compound, symmetry, case, theory, remark, calculated Eg [eV], measured
TaRh, #51, lattice fixed to that of MoRh, DFT (PBEsol), -, 0.00, "unstrained TaRh (phase not stated): band gap = 0 eV (a metal, no gap)"
HfZrV2Ge2, #107, -, HISS, -, 0.00, -
V3Mo5, #123, biaxially strained by -1.5% in the (001) plane, HSE06 hybrid DFT, -, 0.00, -
In2TeMoO8, #65, -, DFT-LDA, doubtful, 0.00, -
KAg3HfSe4, #215, -, GW (G0W0 from HSE06), -, 2.51, -
ordered In0.25Al0.75Sb, #121, -, r2SCAN meta-GGA, -, 1.32, -
Cu4SnSiS6, #8, "-3.6% (001) biaxial strain, out-of-plane dimension fixed", DFT-LDA, -, 0.41, "unstrained Cu2Sn0.5Si0.5S3 (alloy, Cc): band gap = 1.4 eV"
Hf4RhIn, #123, biaxially strained by -1.2% in the (001) plane, HSE06 hybrid DFT, -, 0.00, -
Y2Sc3In2N7, #160, -, DD-PBE0, -, 1.43, -
Bi2Ge2O7, C2/m, at 12 GPa, DFT-LDA, -, 2.17, -
Ti4HfRu, #123, -, HSE06 hybrid DFT, -, 0.00, -
RbK3N4F2, #8, external pressure of 10 GPa, r2SCAN meta-GGA, -, 0.00, -
AlB2P3, #156, -1.5% strain applied along the [0001] axis, r2SCAN meta-GGA, -, 0.63, -
alpha-SnS, -, -, HISS, -, 1.56, "band gap = 1.16 eV (orthorhombic (GeS-type, Pnma), single crystal, 20 K, x-polarised optical absorption)"
BaCaMg, #107, lattice fixed to that of BaCaZn, r²SCAN+SOC, -, 0.00, -
Ga4AsN3, P-43m, -, HSE06 hybrid DFT, -, 0.00, -